First-principles data

According to TM, BaMn2PAs (I4mm) has a magnetization M of 0.65 Bohr magnetons per atom.
According to HSE06+D3, AsCl3 (R-3) (at 6 GPa) has a calculated E$_g$^dir of 4.431 eV.
According to PBEsol+D3, wurtzite copper hydride (+1.2% biaxial strain in the (0001) plane) has a hole conductivity effective mass (directional harmonic mean) of 0.439 mₑ.
According to DFT-LDA, silicon tetrabromide (SiBr$_4$) (No. 15) (at 8 GPa) has a volume per atom of 22.8 Å^3/atom. When SiBr4 (P21/c) at ambient pressure is measured, the volume is 33.91 Å³/atom (147 K, diffraction).
At the TM level, Ta$_2$MoS$_4$Se$_2$ (No. 187) (-1.5% biaxial strain in the (0001) plane) shows a N(E) within ~0.2 eV of E$_F$ of 0.572 states/eV per atom.
At the LAK level, Ba$_4$AsTe$_2$I (No. 139) (on the lattice of Ba4SbTe2I) shows an effective mass of electrons of 0.41 mₑ.
At the DFT (PBEsol) level, SnSO3 (P21/m) shows an effective mass of electrons of 0.64 mₑ.
According to r2SCAN meta-GGA, a nanosheet of W$_2$S$_3$Te (remark: doubtful) has an electron affinity (EA) of 4.33 eV.
According to TPSSh, Li$_4$HF$_3$ (No. 221) (-1.5% uniaxial strain along [111]) has a calculated band gap of 8.40 eV.
At the HSE06 hybrid DFT level, Tl$_2$SeCl$_4$Br$_2$ (No. 139) (-3% biaxial strain in the (001) plane) shows a lattice parameter along the a axis of 6.986 Å, a lattice parameter c of 10.63 Å, a density ρ of 5.052 g/cc, a mean nearest-neighbour distance of 2.671 Å, a shortest Se nearest-neighbour distance of 2.384 Å and a distance from selenium to the furthest atom in its first coordination sphere of 2.565 Å.
At the DFT (PBEsol) level, NbAl$_2$ (No. 181) shows a N(E) within ~0.2 eV of E$_F$ of 0.808 states/eV per atom.
At the DFT (PBEsol) level, Co$_2$Pt$_2$PdNi (No. 99) (+1.5% biaxial strain in the (001) plane) shows a lattice parameter along the a axis of 2.698 Å, a lattice parameter c of 10.69 Å, a density ρ of 14.36 g/cc, a mean nearest-neighbour distance of 2.600 Å, a shortest Pd nearest-neighbour distance of 2.590 Å and a distance from palladium to the furthest atom in its first coordination sphere of 2.698 Å.